{"compound": "La₂Ga₂Sn", "space_group": "P4/mbm", "system": "neutral V_Sn center, 30-atom cell, from the pure elements", "method": "PET-OMat-S (machine-learned potential)", "defect formation energy [eV]": 2.18}
{"compound": "14H polytype of PbI₂", "system": "two-dimensional (2D) nanosheet, 2 layers", "method": "DFT-HSE06", "calculated band gap [eV]": 3.18, "lab value": "PbI2 (R-3m): band gap = 2.8 eV (film, 2 layers, scanning tunnelling spectroscopy)"}
{"compound": "CuIr2Al4", "space_group": "P4/mmm", "method": "DFT-PBEsol", "density of states within about 0.4 eV of the Fermi level [states/eV per atom]": 0.363}
{"compound": "MgCd₄S₅", "space_group": "R3m", "system": "(112̄0) surface, 8.2 Å film", "method": "DFT-r2SCAN", "ionization energy [eV]": 6.34}
{"compound": "NaInGe", "space_group": "F4̄3m", "system": "neutral V_Ge center, 24-atom cell", "method": "r2SCAN+SOC", "density of states within about 0.4 eV of the Fermi level [states/eV per atom]": 0.133}
{"compound": "GdLuO₃", "space_group": "Pnma", "system": "(001) surface, 8.4 Å film", "method": "PBEsol+SOC", "largest spin moment on one atom [μB]": 6.740, "largest orbital moment on one atom, in size [μB]": 0.020}
{"compound": "Ca₃Pd₂Au", "space_group": "P4/mmm", "system": "(110) surface, 9.9 Å film", "method": "DFT-HSE06", "remark": "doubtful: it includes the strain energy of another functional's geometry", "surface energy [J/m2]": 0.65}
{"compound": "Pd₇BiAs₂", "space_group": "Fmmm", "system": "Ag_Pd center (4-fold site), 1 in 21", "method": "DFT-r2SCAN", "lattice constant a [Å]": 5.862, "lattice constant b [Å]": 5.878, "lattice constant c [Å]": 19.92, "mean distance from the doped site to its 4 nearest neighbours [Å]": 2.661, "change in volume per atom [%]": 0.866}
{"compound": "Sr3Mg2Au3Sn", "space_group": "Amm2", "system": "(010) surface, 13.5 Å film", "method": "DFT-r2SCAN", "work function [eV]": 2.79}
{"compound": "Ga₂SeS", "space_group": "R3m", "system": "two-dimensional (2D) nanosheet, 1 layer", "method": "rev-vdW-DF2", "remark": "doubtful", "electron affinity [eV]": 3.98}
{"compound": "GaAl₂P₃", "space_group": "P31m", "system": "(101̄0) surface, 5.8 Å film", "method": "HSEsol", "ionization energy [eV]": 6.25}
{"compound": "CuAuLi₈", "space_group": "I4₁/a", "method": "WC", "remark": "doubtful: it includes the strain energy of another functional's geometry", "energy of formation [eV/atom]": -0.12}
{"compound": "BaInGe", "space_group": "P3m1", "system": "neutral Cᵢ center, 27-atom cell", "method": "vdW-DF3-opt1", "density of states within about 0.4 eV of the Fermi level [states/eV per atom]": 0.413}
{"compound": "L12 Fe3Pt", "space_group": "Pm-3m", "system": "(311) surface, 4.4 Å film", "method": "DFT-HSE06", "net moment [μB/atom]": 2.50}
{"compound": "RbSr₂O₆I", "space_group": "R3̄", "system": "Se_I center, 1 in 4", "method": "MACE-MPA-0 (machine-learned potential)", "substitution energy [eV]": 0.28}
{"compound": "SnGe₂Si₃N₈", "space_group": "Imm2", "system": "neutral V_N center (next to 1 Ge and 3 Si), 28-atom cell", "method": "DFT-r2SCAN", "calculated widest gap near the Fermi level [eV]": 0.791, "calculated gap between filled and empty levels [eV]": 0.000}
{"compound": "TiSiO4", "space_group": "P-421m", "system": "(100) surface, 6.6 Å film", "method": "SevenNet-0 (machine-learned potential)", "surface energy [J/m2]": 0.65}
{"compound": "Au3O4", "space_group": "P21/c", "system": "(001) surface, 8.1 Å film", "method": "DFT (LDA)", "work function [eV]": 7.04}
{"compound": "Zr2SbP", "space_group": "P63/mmc", "system": "Hf substituting for Zr, 1 in 16", "method": "r2SCAN-L", "remark": "doubtful: it includes the strain energy of another functional's geometry", "substitution energy [eV]": 0.37}
{"compound": "BS₂", "space_group": "P2₁/c", "system": "Ge_B center (site 2 of 2), 1 in 8", "method": "DFT (LDA)", "remark": "doubtful", "net spin moment of the cell [μB]": 0.075, "largest spin moment on one atom [μB]": 0.015}
{"compound": "Rh", "system": "(001)-oriented film, about 9 Å thick, with Ni for the outermost Rh", "method": "DFT-PBEsol", "density of states within about 0.2 eV of the Fermi level [states/eV per atom]": 1.528, "spin polarisation near the Fermi level [%]": -24.45, "largest spin moment on one atom [μB]": 0.736}
{"compound": "HfTi₄Se₈Te₂", "space_group": "P3̄m1", "method": "HSE06+D3(BJ)", "density of states within about 0.4 eV of the Fermi level [states/eV per atom]": 0.228}
{"compound": "Si2CN4", "space_group": "Pc", "system": "V substituting for Si, 1 in 8", "method": "DFT-PBEsol", "remark": "doubtful", "calculated widest gap near the Fermi level [eV]": 1.819}
{"compound": "YScAuAg", "system": "(110)-oriented film, about 10 Å thick", "method": "DFT-HSE06", "density of states within about 0.2 eV of the Fermi level [states/eV per atom]": 0.716}